First-principles data

EuPd2Si2 in I4/mmm by DFT (LDA) -> spin moment per Eu atom 6.58 Bohr magnetons
LiCaAlF₆ (LiCAF) by r²SCAN+D4 -> stiffness matrix element C33 114 GPa, stiffness matrix element C44 55.0 GPa, stiffness matrix element C66 39.9 GPa
A-type Ce₂O₃ by r²SCAN0 -> spin moment per Ce atom 0.93 Bohr magnetons
FeCr₂O₄ in No. 227 by revPBE+D3 (remark: D3 may have made this false) -> cell volume per atom 10 Å^3/atom; vs lab value: volume = 10.50 Å³/atom (diffraction)
YAu₃ in No. 59 by DFT-PBEsol -> ΔEf -0.7 eV per atom
helvite (Be₃Mn₄Si₃O₁₂S) by optB88-vdW -> spin moment per Mn atom 3.92 Bohr magnetons
Nb2CAs MAX phase in P63/mmc by AM05 (remark: the same as without the splitting, since it is a metal in AM05) -> top Γ-point phonon frequency ν_max with the long-range dipole-dipole (LO-TO) correction 633 cm^-1
NaSmP₂S₆ in No. 14 by DFT-r2SCAN -> lattice parameter a 11.732 Å, lattice constant b 7.359 Å, unit cell dimension c 11.121 Å, lattice parameter β 111.87 degrees